- alpha-germanium monotelluride, biaxially strained by +2.4% in the (0001) plane, cell otherwise fixed: r2SCAN meta-GGA E_strained − E_unstrained 10.15 meV per atom, average in-plane stress (tensile positive) 2.409 GPa
- CuPt-type AlInP2: GFN1-xTB (tight binding) volume 23.8 Å³/atom
- w-BN (P63mc), +2% biaxial strain in the (10-10) plane, other dimensions held: PET-OMat-S (machine-learned potential) E_strained − E_unstrained 14.02 meV per atom, average in-plane stress (tensile positive) 18.10 GPa
- wurtzite AlN (P63mc), -1.5% biaxial strain in the (0001) plane: DFT (PBEsol) volume 10.2 Å³/atom [measured: unstrained AlN (P63mc): volume = 10.43 Å³/atom (diffraction)]
- Ag (Fm-3m), at 1.5 GPa: r2SCAN meta-GGA volume 17.0 Å³/atom [measured: Ag (Fm-3m) at ambient pressure: volume = 16.87 Å³/atom (diffraction)]
- PtTe (#194): vdW-DF-cx volume 22.2 Å³/atom [measured: volume = 19.93 Å³/atom (diffraction)]
- Mo2Ta (#164): DFT (PBEsol) directionally averaged resistivity–mean free path product 7.368 10⁻¹⁶ Ω m², ρλ figure of merit for basal-plane transport 7.649 10⁻¹⁶ Ω m², ρλ along the c-axis 6.864 10⁻¹⁶ Ω m², isotropic Poisson ratio (VRH) 0.318, longitudinal acoustic velocity (polycrystalline average) 5.562 km s⁻¹, polycrystalline shear wave velocity 2.873 km s⁻¹
- NaCl-type calcium monoselenide: DFT (PBEsol) isotropic Poisson ratio (VRH) 0.227, longitudinal acoustic velocity (polycrystalline average) 5.028 km s⁻¹, polycrystalline shear wave velocity 2.989 km s⁻¹, Debye temperature from elastic constants 336.1 K